monoclinic Ca2HfVN4 (P2/m, #10) was studied in WC, where its calculated band gap equals 0.00 eV.

Within hybrid DFT (HSE06), tetragonal CdHg3Tl4Cl4 (I-42m, #121) is found to have a calculated band gap of 0.00 eV.

Within HSE12, Ag2ZnSiO4 (Pc) (-0.5% uniaxial strain along [001]) is found to have a calculated band gap of 2.75 eV.

Within hybrid DFT (HSE06), MgZn3Se3Te (Cm) is found to have a calculated band gap of 2.04 eV.

When unstrained BeGeN2 (Pmc21) is measured, the band gap is 4.9 eV (powder, diffuse reflectance). chalcopyrite BeGeN2 (under biaxial strain of -0.8% in the (100) plane) was studied in DSH, where its calculated band gap equals 5.00 eV.

Mg4SnS5 (Immm) was studied in DFT (r2SCAN), where its calculated band gap equals 1.12 eV.

orthorhombic YMoN3 (Ama2, #40) was studied in hybrid DFT (HSE06), where its calculated band gap equals 1.99 eV.

Within hybrid DFT (HSE06), rhombohedral GeBi2Se4 (R-3m, #166) (P = 1.5 GPa) is found to have a calculated band gap of 0.70 eV.

trigonal GeSi7 (P3m1, #156) (using the SnSi7 cell parameters) was studied in r2SCAN+SOC, where its calculated band gap equals 0.67 eV.

Within HSEsol, tetragonal Na2CuPS4 (I-42m, #121) is found to have a calculated band gap of 2.59 eV.

Within PBEsol+DMFT, Cr2FeAl (Pmmm) (+2.4% biaxial strain in the (001) plane) is found to have a calculated band gap of 0.00 eV.

Within DFT (PBEsol), monoclinic MgPb2SnSe4 (C2/m, #12) (P = 3 GPa) (remark: doubtful: the gap is so narrow that the bands may be crossed or inverted) is found to have a calculated band gap of 0.05 eV.